{"formula": "L12 GaFe3", "case": "[001] axis strained uniaxially by -1.6%", "xc": "PET-OMat-S (machine-learned potential)", "V/N [A^3/atom]": 12.2, "experimental value": "unstrained GaFe3 (Pm-3m): volume 12.67 Å³/atom (diffraction)"}
{"formula": "wurtzite AlAs", "xc": "GGA-PBE", "V/N [A^3/atom]": 23.5, "experimental value": "AlAs (F-43m): volume 22.67 Å³/atom (diffraction)"}
{"formula": "Mg2ZnSSe2", "sg": "I-4m2", "xc": "MACE-MPA-0 (machine-learned potential)", "V/N [A^3/atom]": 24.7}
{"formula": "ordered FeNi2Ge0.5Si0.5", "sg": "P4/mmm, #123", "case": "(001) biaxial strain, ε = -1%", "xc": "DFT-LDA", "V/N [A^3/atom]": 10.5}
{"formula": "Mg2Cd2ZnHgTe6", "sg": "P1", "case": "C2 order with 50% unlike pairs", "xc": "PET-OMAD-S (machine-learned potential)", "V/N [A^3/atom]": 32.9}
{"formula": "W6Nb", "sg": "C2/m, #12", "xc": "GGA-PBE", "V/N [A^3/atom]": 16.4}
{"formula": "In5Bi3", "sg": "I4/mcm", "case": "at 2 GPa", "xc": "PET-OMat-S (machine-learned potential)", "V/N [A^3/atom]": 28.6}
{"formula": "tetragonal InAgSe2", "xc": "r2SCAN meta-GGA", "V/N [A^3/atom]": 28.1, "experimental value": "volume 27.27 Å³/atom (diffraction)"}
{"formula": "SnZn2O3", "sg": "P63mc", "xc": "GGA-PBE", "V/N [A^3/atom]": 14.6}
{"formula": "ordered CoNiGe0.5Si1.5", "sg": "Pm, #6", "case": "(100) biaxial strain, ε = -1.5%", "xc": "GGA-PBEsol", "V/N [A^3/atom]": 11.7}
{"formula": "Cd6S5Se", "sg": "P3m1, #156", "case": "(10-10) biaxial strain, ε = -0.8%", "xc": "optB88-vdW", "V/N [A^3/atom]": 26.6}
{"formula": "ordered Mn3Sn0.5Ge0.5C", "sg": "P4/mmm, #123", "xc": "MACE-MPA-0 (machine-learned potential)", "V/N [A^3/atom]": 11.9}
{"formula": "ordered Ga1.5Al0.5O3", "sg": "Cm, #8", "case": "[010] axis strained uniaxially by -1.6%", "xc": "PET-MAD-S 1.6+D3(BJ) (machine-learned potential)", "V/N [A^3/atom]": 10.0}
{"formula": "Er3NiAl6", "sg": "Cmcm", "xc": "GGA-PBE", "V/N [A^3/atom]": 20.0}
{"formula": "ordered Cd0.5Hg0.5O", "sg": "P4/mmm, #123", "case": "(001) biaxial strain, ε = +3%", "xc": "PET-OMat-S (machine-learned potential)", "V/N [A^3/atom]": 14.7, "experimental value": "unstrained Cd0.5Hg0.5O (C2/m): volume 15.04 Å³/atom (diffraction)"}
{"formula": "AuSbBr4", "sg": "P2/m, #10", "case": "under 1 GPa", "xc": "PET-OMAD-S (machine-learned potential)", "V/N [A^3/atom]": 29.5}
{"formula": "PbGe3", "sg": "P3m1, #156", "xc": "rSCAN", "V/N [A^3/atom]": 27.4}
{"formula": "ZrNF", "sg": "F-43m", "case": "-0.5% uniaxial strain along [001]", "xc": "PET-OMat-S (machine-learned potential)", "V/N [A^3/atom]": 11.7}
{"formula": "MoSeTe", "sg": "P-6m2", "xc": "rev-vdW-DF2", "V/N [A^3/atom]": 22.8}
{"formula": "AlTh2", "sg": "I4/mcm, #140", "xc": "r2SCAN+D3(BJ)-ATM", "V/N [A^3/atom]": 27.8}
{"formula": "TaN", "sg": "P63mc, #186", "xc": "PW91", "V/N [A^3/atom]": 13.2, "experimental value": "TaN (P6/mmm): volume 11.31 Å³/atom (diffraction)"}
{"formula": "AlGa3In2As6", "sg": "Cm, #8", "xc": "MACE-MPA-0 (machine-learned potential)", "V/N [A^3/atom]": 25.7}
{"formula": "Sn5ZnO6", "sg": "P4mm, #99", "xc": "PBE+D3(BJ)", "V/N [A^3/atom]": 17.3}
{"formula": "In5GaN6", "sg": "P31m", "case": "+2% uniaxial strain along [1-100]", "xc": "PET-OMAD-S (machine-learned potential)", "V/N [A^3/atom]": 14.9}